Simulation summary

| Compound | Space group | Case | measured | Method | Remark | Result |
|---|---|---|---|---|---|---|
| CuAg2 | #156 | point defect Pt_Ag (site 6 of 6), 1 out of 24 | - | DFT (LDA) | doubtful: it includes the strain energy of another functional's geometry | substitutional energy -0.4 eV |
| TiN3Cl3 | P-1 | S substituting for Cl (site 2 of 3), 1 in 12 | - | rVV10 | - | total magnetic moment per cell 1 μ_B; largest on-site spin moment 0.557 μ_B |
| Al2InAs2Sb | #156 | - | - | r2SCAN+D4 | - | calculated gap between the highest occupied and lowest unoccupied levels 0.000 eV |
| Ni2Pd2CoFe5 | #123 | point defect Mn_Fe (next to 4 Co, 4 Fe and 4 Ni), 20% Mn substitution | - | DFT-PBEsol | - | electronic density of states near the Fermi level (within about 0.4 eV) 0.950 states/eV per atom; spin polarization near the Fermi level -36.64 %; total magnetic moment per cell 18 μ_B; largest on-site spin moment 3.053 μ_B |
| scheelite-type ScVO4 | I41/a | Nb substituting for V, 1 in 8 | undoped ScVO4 (I41/amd): optical gap = 3.49 eV (77 K, lowest band of the luminescence excitation spectrum) | DFT-PBEsol | - | calculated largest energy gap near the Fermi level 2.393 eV; calculated gap between the highest occupied and lowest unoccupied levels 2.393 eV |
| UPt2Sn | P63/mmc | (11-20) surface, 6.2 Å film | - | DFT-PBEsol | - | surface energy γ 1.4 J m-2 |
| PdMgSrBa | #160 | - | - | DFT-PBEsol | - | minimum optical phonon frequency ω_min at the Γ point (imaginary modes negative) 56.54 cm^-1 |
| ordered Y3LiCu5Sn1.5Ge4.5 | #1 | dopants on nearby sites | - | hybrid DFT (HSE06) | - | electronic density of states near the Fermi level (within about 0.4 eV) 0.262 states/eV per atom |
| Sn3AgRh4Sr2 | #115 | point defect Ar_i⁰, 30-atom cell, μ_i = μ_i(pure element) | - | r2SCAN+SOC | doubtful: it includes the strain energy of another functional's geometry | ΔE_f 4.8 eV |
| ordered Rb1.5K0.5AuSb | #6 | point defect Na_Rb (site 1 of 3), 1 out of 12 | - | r2SCAN+SOC | doubtful: it includes the strain energy of another functional's geometry | substitutional energy 0.4 eV |
| PtPdSi4 | #43 | - | - | DFT (r2SCAN) | doubtful: the k-mesh, or the interpolation on it, may be too coarse | electronic density of states near the Fermi level (within about 0.4 eV) 0.319 states/eV per atom |
| InGaF6 | P-31c | neutral In vacancy, 48-atom cell, from the pure elements | - | PET-OMat-S (machine-learned potential) | - | ΔE_f 12.7 eV |
| AgAlO2 | Pna21 | B substituting for Al, 1 in 8 | - | OFR2 | doubtful: it includes the strain energy of another functional's geometry | substitutional energy 1.8 eV |
| SrRh2SiGe | P4/nmm | - | - | PET-OMat-S (machine-learned potential) | - | mean atomic volume 18 A^3/atom |
| Cu2SnCl6 | - | Pd substituting for Cu in a sheet, 1 in 8 | - | DFT-PBEsol | doubtful | work function 5.2 eV |
| ZrAg2Sr2S5 | #12 | (010) surface plane, t_film = 5.8 Å | - | DFT-PBEsol | - | E_vac − E_CBM 4.6 eV |